At the DFT-PBE level, hcp Co (P63/mmc) shows a near-Fermi-level density of states (DOS, window half-width ≈ 0.2 eV) of 0.837 states/eV per atom, a mean magnitude of the group velocity on the Fermi surface of 3.746 10⁵ m/s, a near-EF spin polarization of -61.44 % and a maximum local spin moment of 1.660 μB. In the lab, it shows an ordered moment of 1.71 μB (powder, for Co). At the WC level, B1 HfN shows a near-Fermi-level density of states (DOS, window half-width ≈ 0.2 eV) of 0.298 states/eV per atom. According to DFT-r2SCAN, L11 PtCu (R-3m) has a near-Fermi-level density of states (DOS, window half-width ≈ 0.2 eV) of 0.388 states/eV per atom, a mean magnitude of the group velocity on the Fermi surface of 8.031 10⁵ m/s and a total-energy difference E − E_P3m1 of -66.85 meV/atom. According to DFT (LDA), Pd2GeSi (Pmn21) (remark: doubtful) has a near-Fermi-level density of states (DOS, window half-width ≈ 0.2 eV) of 0.253 states/eV per atom. At the DFT-PBEsol level, ZrTiV2N4 (zirconium titanium vanadium nitride) (P2/m) ((001) plane strained biaxially by +2.4%) (remark: doubtful) shows a near-Fermi-level density of states (DOS, window half-width ≈ 0.2 eV) of 0.572 states/eV per atom. At the DFT-r2SCAN level, C15 ScFe2 shows a near-Fermi-level density of states (DOS, window half-width ≈ 0.2 eV) of 0.476 states/eV per atom, a near-EF spin polarization of 38.30 % and a maximum local spin moment of 2.184 μB. At the DFT-r2SCAN level, In4PAsSb2 (R3m) (-0.5% biaxial strain in the (0001) plane) (remark: doubtful) shows a near-Fermi-level density of states (DOS, window half-width ≈ 0.2 eV) of 0.029 states/eV per atom. According to DFT (LDA), Sb2RuAlO6 (C2/m) has a near-Fermi-level density of states (DOS, window half-width ≈ 0.2 eV) of 0.391 states/eV per atom and a maximum local spin moment of 0.001 μB.